When neutral antisite germanium on the silicon sublattice in Ru$_{4}$Ge$_{3}$Si (space group R3) (32-atom cell, from the pure elements) is calculated with SCAN (remark: doubtful: it includes the strain energy of another functional's geometry), the defect formation enthalpy ΔH$_{f}$ is 0.5 eV.
When the (010) surface plane of PdNiGe$_{2}$ (space group P2$_{1}$/m) (7.1 Å film) is calculated with PW91 (remark: doubtful: it includes the strain energy of another functional's geometry), the γ$_{surf}$ is 1.2 J m-2.
When the (010) surface plane of LuYNi$_{2}$In (space group Amm2) (3.8 Å film) is calculated with DFT-PBEsol, the vacuum work function is 3.3 eV.
When the (001) surface of α-TeO2 (space group P41212) (9.3 Å film) is calculated with DFT-PBEsol, the ionization potential (IP) is 5.3 eV.
When Bi substituting for Sc in ScTaH2 (space group Pmmm) (under -0.75% of biaxial strain in the (001) plane ({001} on the underlying tetragonal axes), 12.5% Bi) is calculated with DFT-PBEsol, the density of states within about 0.4 eV of the Fermi energy is 0.411 states/eV per atom.
We ran EAM (force field) on Ta$_{3}$Mo$_{2}$ (space group Fmmm) and found that its mean atomic volume is 17 Å3/atom.
When the (010) surface plane of TaVO$_{5}$ (space group P2$_{1}$/m) (5.6 Å film) is calculated with DFT-r2SCAN, the ionization potential (IP) is 7.2 eV.
We ran DFT-PBEsol on indium on the germanium site in LiGe$_{2}$N$_{3}$ (space group Cmc2$_{1}$) (1 in 12) and found that its theoretical maximum bandgap in the neighbourhood of the Fermi energy is 2.477 eV and its theoretical E$_{LUMO}$ − E$_{HOMO}$ is 0.000 eV. Experiment gives undoped LiGe2N3 (Cmc21) a band gap of 4.16 eV.
When chlorine on the tellurium site in Ga$_{4}$TeSe$_{2}$S (space group P2/m) (12.5% Cl) is calculated with PBE+D3(BJ), the lattice constant a is 6.569 Å, the cell length b is 3.826 Å, the unit-cell edge length c is 16.00 Å, the doped-site bond distance d$_{avg}$, averaged over the 3 nearest neighbours is 2.533 Å and the volume change per atom is -0.440 %.
When NaAg$_{2}$Al$_{3}$O$_{6}$ (space group C2/m) is calculated with MACE-MPA-0 (machine-learned potential), the formation enthalpy is -2.2 eV/atom.
When InGaNAs (space group P3m1) is calculated with PET-OMat-S (machine-learned potential), the mean atomic volume is 20 Å3/atom.
When the (11-20) surface of HfWN2 (space group P-6m2) (4.4 Å film) is calculated with DFT-PBEsol, the vacuum work function is 3.7 eV.
We ran DFT-PBEsol on a thin (110)-oriented layer of CuSn$_{4}$ (about 8 Å thick, with In for the outermost Sn) (remark: doubtful) and found that its vacuum work function is 4.2 eV.
We ran RPBE on neutral antisite germanium on the silicon sublattice (site 2 of 2) in GeSi$_{5}$N$_{8}$ (space group I$\bar{4}$) (28-atom cell, from the pure elements) (remark: doubtful: it includes the strain energy of another functional's geometry) and found that its defect formation enthalpy ΔH$_{f}$ is 2.8 eV.
When the (11-20) surface of CdHgZnS3 (space group P3m1) (8.0 Å film) is calculated with Stillinger-Weber (force field), the γ$_{surf}$ is 0.9 J m-2.
We ran PBE+U on platinum on the chromium site in NaCrSe$_{2}$ (space group R$\bar{3}$m) (25% Pt) (remark: doubtful: the moment doesn't fit the electron count, so bands are partly filled on this k-mesh) and found that its total spin moment per cell is 9.531 Bohr magnetons and its largest local magnetic moment (spin contribution) is 3.522 Bohr magnetons.